Simulation summary

Ti [Im3̄m] / PBEsol / average volume per atom: 16.5 Å³ per atom; vs measured: volume = 17.68 Å³/atom (298 K, diffraction)